rev-vdW-DF2 run on MoSnSeTe3 (P3m1, trigonal) finished: a-axis lattice constant = 3.609 Å, lattice parameter c = 14.45 Å, density = 6.895 g/cm³, average distance from each atom to its closest neighbor = 2.820 Å
PBEsol run on NaCl-type zirconium monosulfide finished: a-axis lattice constant = 5.168 Å, density = 5.932 g/cm³, average distance from each atom to its closest neighbor = 2.584 Å; vs expt.: a = 5.25 Å (cF8)
PBE run on InNaClI (R3m, rhombohedral), under 2 GPa pressure finished: a-axis lattice constant = 4.312 Å, lattice parameter c = 22.67 Å, density = 4.096 g/cm³, average distance from each atom to its closest neighbor = 3.005 Å
PBE run on Al6Co9Y2Ho (P6/mmm, hexagonal) finished: a-axis lattice constant = 8.967 Å, lattice parameter c = 3.825 Å
PBE run on ordered Pb3Cd0.5Zn0.5Se4 (P2/m, monoclinic), (001) biaxial strain, ε = +3% finished: a-axis lattice constant = 7.558 Å, unit-cell parameter b = 4.479 Å, lattice parameter c = 14.23 Å, density = 7.301 g/cm³, average distance from each atom to its closest neighbor = 2.800 Å, minimum distance from Zn to its nearest neighbors = 2.410 Å
PBE run on Cd6HgTe7 (R3m), -3% uniaxial strain along [0001] finished: a-axis lattice constant = 4.733 Å, lattice parameter c = 77.97 Å, density = 5.824 g/cm³, average distance from each atom to its closest neighbor = 2.845 Å, minimum distance from Te to its nearest neighbors = 2.841 Å, d_max from Te to its first coordination shell = 2.872 Å
PBE run on ordered Hf0.25Zr0.75S2 (P1, triclinic), -0.8% axial strain in the [100] direction finished: a-axis lattice constant = 6.124 Å, unit-cell parameter b = 6.403 Å, lattice parameter c = 6.416 Å, density = 4.742 g/cm³, average distance from each atom to its closest neighbor = 2.544 Å, minimum distance from Zr to its nearest neighbors = 2.496 Å
PBE+U run on TaFe2Ag3O6 (C2/m, monoclinic) finished: a-axis lattice constant = 5.496 Å, unit-cell parameter b = 9.387 Å, lattice parameter c = 6.448 Å, cell angle beta (conventional cell) = 111.6 degrees
PBEsol run on ordered Sn0.75Si0.25O2 (R-3, rhombohedral), (0001) biaxial strain, ε = +0.5% finished: a-axis lattice constant = 6.942 Å, lattice parameter c = 8.795 Å, density = 6.951 g/cm³, average distance from each atom to its closest neighbor = 1.912 Å, minimum distance from Si to its nearest neighbors = 1.839 Å, d_max from Si to its first coordination shell = 1.839 Å
PBEsol run on VTi3Si8 (C222, orthorhombic), (001) biaxial strain, ε = -2% finished: a-axis lattice constant = 7.948 Å, unit-cell parameter b = 8.277 Å, lattice parameter c = 4.744 Å, density = 4.461 g/cm³, average distance from each atom to its closest neighbor = 2.462 Å, minimum distance from Ti to its nearest neighbors = 2.474 Å
r²SCAN run on NbZr3C4 (R-3m, rhombohedral), (0001) biaxial strain, ε = +2% finished: a-axis lattice constant = 3.352 Å, lattice parameter c = 31.91 Å, density = 6.652 g/cm³, average distance from each atom to its closest neighbor = 2.336 Å, minimum distance from C to its nearest neighbors = 2.299 Å, d_max from C to its first coordination shell = 2.373 Å
PBEsol run on dicobalt germanide (Pnma, orthorhombic) finished: a-axis lattice constant = 4.948 Å, unit-cell parameter b = 3.770 Å, lattice parameter c = 7.128 Å, density = 9.516 g/cm³, average distance from each atom to its closest neighbor = 2.343 Å; vs expt.: a = 5.02, b = 3.82, c = 7.26 Å (orthorhombic Co2Si-type, XRD, on the paper's own axes); Co2Ge (hexagonal, P63/mmc): density = 8.91 g/cm³
PBE run on K3BiNb2O9 (P4mm) finished: a-axis lattice constant = 4.101 Å, lattice parameter c = 12.34 Å, density = 5.250 g/cm³, average distance from each atom to its closest neighbor = 2.187 Å, minimum distance from Nb to its nearest neighbors = 1.944 Å, d_max from Nb to its first coordination shell = 2.051 Å
PBEsol run on Mo2TaB6 (P6/mmm, hexagonal) finished: a-axis lattice constant = 3.060 Å, lattice parameter c = 9.747 Å, density = 9.197 g/cm³, average distance from each atom to its closest neighbor = 1.976 Å
PBEsol run on NaLaSn2O6 (I-42m), +1% biaxial strain in the (110) plane finished: a-axis lattice constant = 5.612 Å, lattice parameter c = 8.284 Å, density = 6.305 g/cm³, average distance from each atom to its closest neighbor = 2.150 Å, minimum distance from Na to its nearest neighbors = 2.598 Å, d_max from Na to its first coordination shell = 2.806 Å
PBE run on delta2-molybdenum mononitride finished: a-axis lattice constant = 2.858 Å, lattice parameter c = 5.689 Å, density = 9.074 g/cm³, average distance from each atom to its closest neighbor = 2.178 Å, minimum distance from N to its nearest neighbors = 2.178 Å, d_max from N to its first coordination shell = 2.178 Å; vs expt.: MoN (hexagonal): density = 9.18 g/cm³ (theoretical density)
PBEsol run on AuCsO (Cmcm, orthorhombic) finished: a-axis lattice constant = 5.790 Å, unit-cell parameter b = 10.56 Å, lattice parameter c = 5.831 Å, density = 6.441 g/cm³, average distance from each atom to its closest neighbor = 2.330 Å; vs expt.: AuCsO (tetragonal, KAgO type, I-4): density = 7.21 g/cm³ (X-ray)
PBE+D3(BJ) run on PtHfSe2Te2 (Pm, monoclinic), (100) biaxial strain, ε = -3% finished: a-axis lattice constant = 6.358 Å, unit-cell parameter b = 3.720 Å, lattice parameter c = 6.035 Å, density = 9.164 g/cm³, average distance from each atom to its closest neighbor = 2.618 Å, minimum distance from Pt to its nearest neighbors = 2.594 Å
PBEsol run on Mn2SbPSe6, sheet (remark: not the ground state) finished: a-axis lattice constant = 6.390 Å, average distance from each atom to its closest neighbor = 2.413 Å, z_max − z_min of the atomic positions = 3.554 Å
PBE run on PdAu2In3 (R3m), +1% biaxial strain in the (0001) plane finished: a-axis lattice constant = 4.652 Å, lattice parameter c = 22.31 Å, density = 10.06 g/cm³, average distance from each atom to its closest neighbor = 2.765 Å, minimum distance from In to its nearest neighbors = 2.720 Å, d_max from In to its first coordination shell = 3.499 Å
PBE+D3(BJ) run on ordered In0.5Ga0.5S0.5Se0.5 (P-6m2, hexagonal) finished: a-axis lattice constant = 3.808 Å, lattice parameter c = 16.13 Å, density = 4.848 g/cm³, average distance from each atom to its closest neighbor = 2.511 Å, minimum distance from Ga to its nearest neighbors = 2.414 Å, d_max from Ga to its first coordination shell = 2.461 Å
LDA run on In3GaSe4 (I-42m) finished: a-axis lattice constant = 7.804 Å, lattice parameter c = 6.442 Å, density = 6.179 g/cm³, average distance from each atom to its closest neighbor = 2.644 Å, minimum distance from In to its nearest neighbors = 2.588 Å, d_max from In to its first coordination shell = 3.368 Å
PBEsol run on ordered AlP0.5As0.5 (P3m1, trigonal) finished: a-axis lattice constant = 3.939 Å, lattice parameter c = 19.30 Å, density = 3.070 g/cm³, average distance from each atom to its closest neighbor = 2.395 Å
r²SCAN run on marcasite-type osmium diantimonide, -2% axial strain in the [100] direction finished: a-axis lattice constant = 5.847 Å, unit-cell parameter b = 6.756 Å, lattice parameter c = 3.268 Å, density = 11.16 g/cm³, average distance from each atom to its closest neighbor = 2.639 Å, minimum distance from Sb to its nearest neighbors = 2.639 Å; vs expt.: OsSb2 (Pnnm): a = 5.938, b = 6.696, c = 3.204 Å (298 K, diffraction, on the paper's own axes); unstrained OsSb2 (loellingite, Pnnm): density = 11.291 g/cm³
PBEsol run on ordered Ge0.5Si2.5N4 (Pm, monoclinic), (001) biaxial strain, ε = -2% finished: a-axis lattice constant = 7.525 Å, unit-cell parameter b = 2.880 Å, lattice parameter c = 7.753 Å, density = 3.672 g/cm³, average distance from each atom to its closest neighbor = 1.730 Å, minimum distance from Ge to its nearest neighbors = 1.790 Å
PBEsol run on YNi2B2C (I4/mmm), +3% biaxial strain in the (110) plane finished: a-axis lattice constant = 3.531 Å, lattice parameter c = 10.62 Å, density = 6.026 g/cm³, average distance from each atom to its closest neighbor = 1.863 Å, minimum distance from Ni to its nearest neighbors = 2.104 Å, d_max from Ni to its first coordination shell = 2.104 Å; vs expt.: unstrained YNi2B2C (I4/mmm): a = 3.528, c = 10.546 Å (polycrystal, X-ray diffraction)
PBE+D3(BJ) run on NbW2ReS8 (P3m1) finished: a-axis lattice constant = 3.200 Å, lattice parameter c = 23.77 Å, density = 7.115 g/cm³, average distance from each atom to its closest neighbor = 2.416 Å
LDA run on ZrHf2CN2 (Imm2, orthorhombic), (001) biaxial strain, ε = +2% finished: a-axis lattice constant = 3.266 Å, unit-cell parameter b = 4.610 Å, lattice parameter c = 9.506 Å, density = 11.33 g/cm³, average distance from each atom to its closest neighbor = 2.255 Å, minimum distance from Zr to its nearest neighbors = 2.286 Å
PBE run on tungsten monophosphide (P-6m2, hexagonal), +1% axial strain in the [11-20] direction finished: a-axis lattice constant = 3.249 Å, lattice parameter c = 3.205 Å, density = 12.10 g/cm³, average distance from each atom to its closest neighbor = 2.468 Å, minimum distance from W to its nearest neighbors = 2.468 Å, d_max from W to its first coordination shell = 2.473 Å; vs expt.: unstrained WP (MnP-type, Pnma): density = 12.3 g/cm³
PBE run on ordered Sc0.5Ga0.5N (R-3m, rhombohedral), (0001) biaxial strain, ε = +0.5% finished: a-axis lattice constant = 3.158 Å, lattice parameter c = 14.92 Å, density = 5.519 g/cm³, average distance from each atom to its closest neighbor = 2.195 Å, minimum distance from Sc to its nearest neighbors = 2.231 Å, d_max from Sc to its first coordination shell = 2.231 Å
PBEsol run on ilmenite-type calcium metastannate finished: a-axis lattice constant = 5.506 Å, lattice parameter c = 15.23 Å, density = 5.151 g/cm³, average distance from each atom to its closest neighbor = 2.106 Å; vs expt.: a = 5.487, c = 15.287 Å (diffraction); CaSnO3 (perovskite type, Pnma): density = 5.572 g/cm³ (X-ray cell volume)
PBE run on Ga3Al3N5P (P3m1) finished: a-axis lattice constant = 3.267 Å, lattice parameter c = 16.19 Å, density = 4.340 g/cm³, average distance from each atom to its closest neighbor = 1.976 Å